Computed values

CsAsF4 in P21 / DFT (r2SCAN) / highest longitudinal-optic (LO) polar mode frequency: 652 cm⁻¹
gamma-P3N5 / DFT (r2SCAN) / elastic stiffness constant C11: 882 GPa / elastic stiffness constant C12: 13.2 GPa / elastic stiffness constant C13: 27.8 GPa / elastic stiffness constant C22: 298 GPa / elastic stiffness constant C23: 39.2 GPa / elastic stiffness constant C33: 192 GPa
hexagonal Ga2O3 in No. 194 / DFT (r2SCAN) / rms thermal displacement of Ga atoms parallel to c at 298 K: 0.076 angstrom / rms thermal displacement of Ga atoms normal to the c axis at 298 K: 0.061 angstrom / rms thermal displacement of O atoms parallel to c at 298 K: 0.072 angstrom / rms thermal displacement of O atoms normal to the c axis at 298 K: 0.070 angstrom
BaCuP2O7 in P-1 / DFT (r2SCAN) / pressure shift rate of the highest-frequency vibrational mode: 3.8 cm-1/GPa / Grüneisen parameter of the highest-frequency mode: 0.18 / minimum mode Grüneisen parameter for frequencies at or above 50 cm-1: -1.0 / modulus of volume elasticity: 57 GPa
η-Co2Mo4C / DFT (r2SCAN) / single-axis rms displacement u_rms (Mo, 0 K): 0.033 angstrom / single-axis rms displacement u_rms (Co, 0 K): 0.039 angstrom / single-axis rms displacement u_rms (C, 0 K): 0.051 angstrom
pyrite-type MgO2, positive charge carriers (holes) / HSE06 + spin-orbit coupling / thermoelectric power at 900 K and a carrier density of 1e+18 cm⁻³: 881 μV K⁻¹ / thermoelectric power at 900 K and a carrier density of 1e+19 cm⁻³: 682 μV K⁻¹ / thermoelectric power at 900 K and a carrier density of 1e+20 cm⁻³: 484 μV K⁻¹ / thermoelectric power at 900 K and a carrier density of 1e+21 cm⁻³: 287 μV K⁻¹
orthorhombic Mo3Sc2O12 in No. 60, positive charge carriers (holes) / hybrid DFT (HSE06) (remark: The holes are so heavy that they may hop rather than move in bands, which the calculation assumes) / thermoelectric power at 900 K and a carrier density of 1e+18 cm⁻³: 843 μV K⁻¹ / thermoelectric power at 900 K and a carrier density of 1e+19 cm⁻³: 644 μV K⁻¹ / thermoelectric power at 900 K and a carrier density of 1e+20 cm⁻³: 446 μV K⁻¹ / thermoelectric power at 900 K and a carrier density of 1e+21 cm⁻³: 251 μV K⁻¹
VS in P63/mmc / DFT (r2SCAN) / average volume per atom: 15.7 A^3/atom; vs experiment: volume = 14.21 Å³/atom (diffraction)
rhombohedral K7TaS6O24 in No. 148 / DFT (r2SCAN) / Raman shift of the strongest line: 1111 cm⁻¹ / percentage contribution of the strongest mode to the total integrated Raman intensity: 34 / Raman scattering efficiency of the most intense mode: 92 ×10⁻⁹ per cm per sr / differential Raman cross section per unit volume summed over all lines: 270 ×10⁻⁹ per cm per sr / mean optical dielectric constant: 2.33
tetragonal EuBr2 in No. 85 / r²SCAN+rVV10 / average vibrational frequency of the europium atoms: 78 cm⁻¹ / average vibrational frequency of the bromine atoms: 100 cm⁻¹
rhombohedral GaZnPS in No. 160 / DFT (r2SCAN) / longitudinal piezoelectric e constant maximised over direction: 0.06 C m⁻² / longitudinal piezoelectric d constant maximised over direction: 0.4 pC/N / largest shear piezoelectric strain coefficient: 0.8 pC/N / magnitude of d_h: 0.4 pC/N / highest longitudinal piezoelectric coefficient g: 5.0 mV m/N / maximum thickness-mode electromechanical coupling coefficient k_t²: 0.0 %
half-Heusler IrTiSb / DFT (r2SCAN) / vibrational Helmholtz energy A_vib at 50 K: 33 meV atom⁻¹ / vibrational Helmholtz energy A_vib at 100 K: 30 meV atom⁻¹ / vibrational Helmholtz energy A_vib at 200 K: 13 meV atom⁻¹ / vibrational Helmholtz energy A_vib at 298 K: -14 meV atom⁻¹ / vibrational Helmholtz energy A_vib at 600 K: -141 meV atom⁻¹ / vibrational Helmholtz energy A_vib at 1000 K: -369 meV atom⁻¹
orthorhombic CuBi3O6 in No. 36 / DFT (r2SCAN) (remark: has imaginary modes; may be too low, without LO-TO splitting) / high-frequency edge of the phonon DOS: 536 cm⁻¹
BaSiTeO6 in P-31c, at 300 K / DFT (r2SCAN) / lattice thermal conductivity along the a axis: 10 W m⁻¹ K⁻¹ / lattice thermal conductivity along [010]: 10 W m⁻¹ K⁻¹ / κ_L,c: 4.9 W m⁻¹ K⁻¹
trigonal Bi4SiTe7 in No. 164 / r²SCAN+rVV10 and r²SCAN / total IR intensity: 11630 km/mol / highest longitudinal-optic (LO) polar mode frequency: 225 cm⁻¹
monoclinic Ti2HfMg3N6 in No. 12 / HSE06 + spin-orbit coupling / intrinsic σ/τ at 900 K: 0.00099 ×10¹⁸ per Ω m s
orthorhombic SnK2O3 in No. 62 / DFT (r2SCAN) / Fröhlich α (electrons): 2.58 / stabilisation energy of the electron polaron: 119 meV / polaron effective mass m*_p (electron): 0.74 m_0 / average longitudinal optical (LO) phonon energy: 45 meV
monoclinic V4Mn3CaO12 in No. 12 / r²SCAN+U / net magnetization: 0.95 μB per atom
hexagonal Cs2Mo3O12Te in No. 173 / DFT (r2SCAN) / Fröhlich α (electrons): 5.01 / stabilisation energy of the electron polaron: 274 meV / average longitudinal optical (LO) phonon energy: 53 meV
rhombohedral MoZnMg2O6 in No. 146, positive charge carriers (holes) / r²SCAN + spin-orbit coupling / thermoelectric power at room temperature and a carrier density of 1e+18 cm⁻³: 670 μV K⁻¹ / thermoelectric power at room temperature and a carrier density of 1e+19 cm⁻³: 472 μV K⁻¹ / thermoelectric power at room temperature and a carrier density of 1e+20 cm⁻³: 282 μV K⁻¹ / thermoelectric power at room temperature and a carrier density of 1e+21 cm⁻³: 121 μV K⁻¹
monoclinic FeMnF5 in No. 15 / r²SCAN+U / mass-specific isochoric heat capacity at 298 K: 0.723 J/g·K
monoclinic Ca3N2 in No. 12 / DFT (r2SCAN) / single-axis rms displacement u_rms (Ca, 298 K): 0.098 angstrom / single-axis rms displacement u_rms (N, 298 K): 0.099 angstrom
ZnBeO2 in I-42d / DFT (r2SCAN) / average vibrational frequency of the zinc atoms: 195 cm⁻¹ / average vibrational frequency of the beryllium atoms: 649 cm⁻¹ / average vibrational frequency of the oxygen atoms: 506 cm⁻¹
hexagonal ZnS in No. 186, at 300 K / DFT (r2SCAN) / lattice thermal conductivity: 27 W m⁻¹ K⁻¹ / lattice contribution to thermal conductivity in the isotopically pure limit: 30 W m⁻¹ K⁻¹ / κ_L at 100 nm grain size: 9.0 W m⁻¹ K⁻¹ / lattice heat diffusivity: 14 mm²/s / volumetric specific heat at constant volume: 1.91 MJ/(m³ K) / heat-capacity-weighted anharmonic phonon linewidth as a percentage of frequency: 1.8; vs experiment: ZnS (zincblende, F-43m): thermal conductivity = 0.26 W/(cm K) (300 K)
monoclinic C5H6BiCl4N in No. 9, electrons in the conduction band / HSE06 + spin-orbit coupling / thermoelectric power at room temperature and a carrier density of 1e+18 cm⁻³: -590 μV K⁻¹ / thermoelectric power at room temperature and a carrier density of 1e+19 cm⁻³: -394 μV K⁻¹ / thermoelectric power at room temperature and a carrier density of 1e+20 cm⁻³: -210 μV K⁻¹ / thermoelectric power at room temperature and a carrier density of 1e+21 cm⁻³: -67 μV K⁻¹
tetragonal PtMnTi2 in No. 123 / PBEsol + spin-orbit coupling / plasma frequency along the a axis: 4.5 eV / c-axis plasma frequency: 3.4 eV
WGe2 in Pnma / DFT (r2SCAN) / vibrational Helmholtz energy A_vib at 50 K: 35 meV atom⁻¹ / vibrational Helmholtz energy A_vib at 100 K: 32 meV atom⁻¹ / vibrational Helmholtz energy A_vib at 200 K: 17 meV atom⁻¹ / vibrational Helmholtz energy A_vib at 298 K: -8 meV atom⁻¹ / vibrational Helmholtz energy A_vib at 600 K: -130 meV atom⁻¹ / vibrational Helmholtz energy A_vib at 1000 K: -349 meV atom⁻¹
rhombohedral NdNaSe2 in No. 166 / r²SCAN+rVV10 (remark: without LO-TO splitting) / ω_max(Γ): 188 cm⁻¹
cubic CoAsS in No. 198 / DFT (r2SCAN) / longitudinal piezoelectric e constant maximised over direction: 0.15 C m⁻² / longitudinal piezoelectric d constant maximised over direction: 0.7 pC/N / largest shear piezoelectric strain coefficient: 1.2 pC/N / magnitude of d_h: 0.0 pC/N / highest longitudinal piezoelectric coefficient g: 3.5 mV m/N / maximum thickness-mode electromechanical coupling coefficient k_t²: 0.0 %
Sr2ZnPN in P21/m, at 300 K / DFT (r2SCAN) / lattice thermal conductivity along the a axis: 3.7 W m⁻¹ K⁻¹ / lattice thermal conductivity along [010]: 5.9 W m⁻¹ K⁻¹ / κ_L,c: 3.3 W m⁻¹ K⁻¹
hexagonal MgCsI3 in No. 194, positive charge carriers (holes) / HSE06 + spin-orbit coupling / peak relaxation-time-normalized power factor at room temperature with S at least 100 μV K⁻¹ in absolute value: 11 ×10¹⁰ W/(m K² s)
tetragonal GaMgN in No. 129, at 600 K / DFT (r2SCAN) (remark: metallic, and in good metals electrons carry most of the heat; the lattice part leaves out scattering by electrons, so may be too high) / lattice thermal conductivity: 4.5 W m⁻¹ K⁻¹ / lattice contribution to thermal conductivity in the isotopically pure limit: 4.5 W m⁻¹ K⁻¹ / κ_L at 100 nm grain size: 3.7 W m⁻¹ K⁻¹ / lattice heat diffusivity: 1.4 mm²/s / volumetric specific heat at constant volume: 3.13 MJ/(m³ K) / heat-capacity-weighted anharmonic phonon linewidth as a percentage of frequency: 4.3